Computed values

- ClNNbRb (P-6m2, no. 187): MACE-MPA-0 (machine-learned potential) E_f -0.42 eV/atom
- rutile GeO2: GGA-PBE E_f -1.50 eV/atom [experiment: formation enthalpy = -2.004 eV/atom (298.15 K)]